{"formula": "cubic NbWMoNi", "sg": "F-43m", "xc": "MACE-MPA-0 (machine-learned potential)", "modulus of rigidity (Hill average) [GPa]": 42.32, "modulus of elasticity (Hill average) [GPa]": 119.7, "C11 [GPa]": 252.3, "C12 [GPa]": 223.4, "C44 [GPa]": 83.68, "Voigt-Reuss-Hill Poisson ratio ν_VRH": 0.414}
{"formula": "ZnCdS2", "sg": "P-4m2", "xc": "Stillinger-Weber (force field)", "mixing enthalpy with respect to F-43m ZnS and F-43m CdS [meV atom⁻¹]": 18.29}
{"formula": "rhombohedral ordered Ga0.5Al0.5P", "sg": "R3m", "case": "in the unit cell of InAlP2", "xc": "PBEsol", "average distance from each atom to its closest neighbor [Å]": 2.455, "average distance from the Ga site to its 4 nearest neighbors [Å]": 2.457}
{"formula": "cubic CoNi3Al4", "sg": "Im-3m", "xc": "PBEsol", "formation energy per atom [eV atom⁻¹]": -0.65}
{"formula": "tetragonal ordered In0.5Ga0.5Sb", "sg": "P4/mmm", "xc": "PBEsol", "remark": "without LO-TO splitting", "highest optical phonon frequency at Γ [cm^-1]": 160}
{"formula": "hexagonal KZnAs", "sg": "P63/mmc", "case": "+0.5% axial strain in the [0001] direction", "xc": "PBEsol", "mean ε_trans [%]": -0.031}
{"formula": "rhombohedral KYS2", "sg": "R-3m", "xc": "HSE06@PBE", "calculated bandgap [eV]": 3.37, "experimental value": "KYS2 (R-3m): band gap = 4.01 eV (doped, band edge in photoluminescence excitation)"}
{"formula": "alpha-calcium", "xc": "PBEsol", "K_0 [GPa]": 18, "experimental value": "bulk modulus = 18.4 GPa (0 K)"}
{"formula": "trigonal In2AlN3", "sg": "P3m1", "xc": "rSCAN", "harmonic average of the effective mass of holes over crystal directions [mₑ]": 0.264}
{"formula": "tetragonal ordered Si0.5Ge0.25Sn0.25", "sg": "P-4m2", "case": "(001) biaxial strain, ε = -0.5%", "xc": "r²SCAN", "E(ε) − E(0) [meV atom⁻¹]": 0.546, "mean in-plane stress σ_∥ (positive = tensile) [GPa]": -0.668}
{"formula": "cuprite (cuprous oxide)", "case": "(001)-plane biaxial strain: +1.5%, cell clamped out of plane", "xc": "PBEsol", "average distance from each atom to its closest neighbor [Å]": 1.851, "shortest O–X distance (X in the first shell) [Å]": 1.851, "longest O–X distance (X = first-shell neighbor) [Å]": 1.851}
{"formula": "cubic copper", "sg": "Fm-3m", "xc": "r²SCAN", "resistivity ρ at 300 K [μΩ·cm]": 1.7, "experimental value": "resistivity = 1.7 μΩ cm (fcc, 298 K)"}
{"formula": "hexagonal niobium carbide", "sg": "P63/mmc", "case": "in the unit cell of NbN", "xc": "r²SCAN", "K_0 [GPa]": 371, "experimental value": "unstrained NbC (NaCl type, Fm-3m): bulk modulus = 311 GPa"}
{"formula": "NaCl-type lanthanum monosulfide", "case": "(001)-plane biaxial strain: +3%, cell clamped out of plane", "xc": "r²SCAN", "e-ph resistivity at 300 K (I ∥ ab) [μΩ·cm]": 26.67, "phonon-induced electrical resistivity in the c direction at 300 K [μΩ·cm]": 21.69, "EPC constant λ": 0.520, "electron mean free path at 300 K [nm]": 4.978, "experimental value": "unstrained LaS (Fm-3m): resistivity = 25 μΩ cm (295 K); unstrained LaS (NaCl type, Fm-3m): resistivity = 30 μΩ cm"}
{"formula": "rhombohedral PtCaO2", "sg": "R-3m", "xc": "PBE", "remark": "doubtful", "average electron speed at the Fermi level [10⁵ m/s]": 1.832}
{"formula": "MgZnO2", "sg": "P3m1", "case": "+1.5% uniaxial strain along [0001]", "xc": "PBEsol", "lattice parameter along the a axis [Å]": 3.252, "length of lattice vector c [Å]": 5.207, "density [g/cc]": 4.237, "average distance from each atom to its closest neighbor [Å]": 1.975, "shortest O–X distance (X in the first shell) [Å]": 1.966, "longest O–X distance (X = first-shell neighbor) [Å]": 1.994}